C4H8F4O2Te (C2/c): theory against experiment

Volume
- lab: 9.97 Å³/atom (100 K, diffraction)
- calculated, r2SCAN+rVV10: 9.36 Å³/atom